AM05 predicts that Heusler Cu₂NiSn has a volume of 13.3 Å³ per atom. In experiments on it, the volume is 13.26 Å³/atom (diffraction).

HSE predicts that LaIr₃ intermetallic (space group No. 166) has a volume of 18.3 Å³ per atom.

r2SCAN0 gives RbInS2 (space group C2/c) a volume of 29.8 Å³ per atom. Measurements on it find a volume of 29.33 Å³/atom (diffraction).

r2SCAN+rVV10 gives fluorite-type LuH2 (space group Fm-3m) a volume of 10.3 Å³ per atom. Experimentally, LuH2 (Fm-3m) has a volume of 10.62 Å³/atom (diffraction).

rVV10 gives cesium zinc tin selenide (Cs₂ZnSn₃Se₈) (space group No. 19) a volume of 33.2 Å³ per atom. Measurements on Cs2ZnSn3Se8 (P212121) find a volume of 32.44 Å³/atom (293 K, diffraction).

vdW-DF-cx predicts that TiAu2 (space group I4/mmm) has a volume of 16.5 Å³ per atom. Experimentally, it has a volume of 16.74 Å³/atom (diffraction).

RPBE gives barium yttrium indium telluride (Ba₂YInTe₅) (space group No. 36) a volume of 39.4 Å³ per atom. Experiment gives it a volume of 35.49 Å³/atom (153 K, diffraction).

PET-OMat (a learned potential that was trained on PBE), at its own relaxed structure and not DFT's gives Ca(OH)₂ (space group No. 164) a volume of 11.2 Å³ per atom. As measured, it has a volume of 10.97 Å³/atom (298 K, diffraction).

RPBE gives LiBa4Ta3O12 (space group P63mc) a volume of 14.7 Å³ per atom. In experiments on it, the volume is 13.91 Å³/atom (diffraction).

LAK gives orthorhombic Ba₂SiO₄ a volume of 16.4 Å³ per atom. In experiments on Ba2SiO4 (Pnma), the volume is 15.84 Å³/atom (diffraction).

LAK predicts that gold iodide (AuI) (space group No. 138) (remark: it relaxed far from the starting structure) has a volume of 38.5 Å³ per atom. In the lab, it shows a volume of 32.48 Å³/atom (diffraction).

r2SCAN+D3 gives C15 TaCo₂ a volume of 12.7 Å³ per atom. In the lab, it shows a volume of 12.59 Å³/atom (diffraction).

revTPSS predicts that TbB2 (space group P6/mmm) has a volume of 12.0 Å³ per atom. Experimentally, it has a volume of 12.20 Å³/atom (diffraction).

rVV10 gives rhombohedral BiFeO₃ (space group No. 161) a volume of 12.8 Å³ per atom. When BiFeO3 (R3c) is measured, the volume is 12.40 Å³/atom (10 K, diffraction).

SCAN predicts that uranium ruthenium silicide (URu₂Si₂) (space group No. 139) has a volume of 16.3 Å³ per atom. Experimentally, it has a volume of 16.40 Å³/atom (diffraction).

AM05 predicts that indium sulfide (In₆S₇) (space group No. 11) has a volume of 22.9 Å³ per atom. Experiment gives it a volume of 22.86 Å³/atom (diffraction).

GGA-PBEsol gives ThOSe (space group P4/nmm) a volume of 18.6 Å³ per atom. Experiment gives it a volume of 19.10 Å³/atom (diffraction).

B3LYP predicts that cobalt boride (Co₂B) (space group No. 140) has a volume of 8.9 Å³ per atom. Experimentally, it has a volume of 8.85 Å³/atom (diffraction).

BLYP predicts that cesium bismuth telluride (CsBi₄Te₆) (space group No. 12) (remark: it relaxed far from the starting structure) has a volume of 43.4 Å³ per atom. Measurements on it find a volume of 36.49 Å³/atom (293 K, diffraction).

AM05 predicts that barium manganese oxide (BaMnO₃) (space group No. 186) has a volume of 13.2 Å³ per atom. As measured, BaMnO3 (P63/mmc) has a volume of 13.54 Å³/atom (diffraction).

revTPSS predicts that Te-I has a volume of 33.9 Å³ per atom. When Te (P3121) is measured, the volume is 33.99 Å³/atom (diffraction).

PET-OMATPES (a learned potential that was trained on r2SCAN), at its own relaxed structure and not DFT's predicts that hafnium germanide (Hf₃Ge₂) (space group No. 127) has a volume of 18.7 Å³ per atom.

vdW-DF2 gives NbS₂Cl₂ (space group No. 12) a volume of 23.8 Å³ per atom. Experimentally, it has a volume of 21.90 Å³/atom (diffraction).

BEEF-vdW gives A15 Mo₃Ga a volume of 15.4 Å³ per atom. Experimentally, Mo3Ga (Pm-3n) has a volume of 15.05 Å³/atom (45 K, diffraction).